Formula & Symmetry & Case & Functional & Remark & Result & measured \\
\hline
Nb$_2$BGe & #194 & point defect Si$_{\mathrm{Ge}}$, 1/8 substitution & PBEsol & doubtful & substitution energy E$_{sub}$ -0.04 eV & - \\
Y2ZnSn & P21/m & - & PBEsol & - & E$_f$ -0.61 eV per atom & - \\
InGa$_2$AlSe$_6$ (indium gallium aluminum selenide) & #15 & - & PBEsol & - & bulk modulus B 57 GPa & - \\
MgCuP & F-43m & (110) surface, 4.1 Å film & optB88-vdW & - & ionization potential 3.59 eV & - \\
BaBi$_3$ intermetallic & #221 & (311) facet, slab thickness = 9.1 Å & HSE06 & - & work function Φ 3.22 eV & - \\
LiAuH$_2$ (lithium gold hydride) & #166 & (10-10) facet, slab thickness = 9.1 Å & sX-LDA & doubtful: it includes the strain energy of another functional's geometry & surface energy σ 0.60 J/m^2 & - \\
delafossite ScAgO$_2$ & - & - & PBEsol & - & E$_f$ -2.32 eV per atom & - \\
spinel MgV$_2$O$_4$ & - & - & r2SCAN & not the ground state & DOS within ~0.4 eV of E$_F$ 0.512 states/eV per atom; spin polarisation near the Fermi level 99.58 %; largest atomic spin magnetic moment 1.850 Bohr magnetons & ordered moment = 0.47 μB (for V, the component along c, at a low temperature, by neutron diffraction, on a single crystal) \\
Sn4SeSTe2 & Pm & - & SCAN & doubtful: it includes the strain energy of another functional's geometry & E$_f$ -0.28 eV per atom & - \\
Ta$_2$VC$_2$ (tantalum vanadium carbide) & #166 & (11-20) facet, slab thickness = 9.2 Å & r2SCAN+SOC & - & work function Φ 3.58 eV & - \\
Ta$_4$NbMo$_2$C$_7$ (tantalum niobium molybdenum carbide) & #8 & - & MS-PBEl & - & DOS within ~0.4 eV of E$_F$ 0.387 states/eV per atom & - \\
Cu$_2$ZnSnS$_4$ (copper zinc tin sulfide) & #121 & point defect Pt$_{\mathrm{Sn}}$, 1/4 substitution & r2SCAN & - & cell length a 5.416 Å; unit-cell parameter c 10.62 Å; mean dopant–neighbour distance over the 4 closest atoms 2.324 Å; volume change per atom -1.770 % & - \\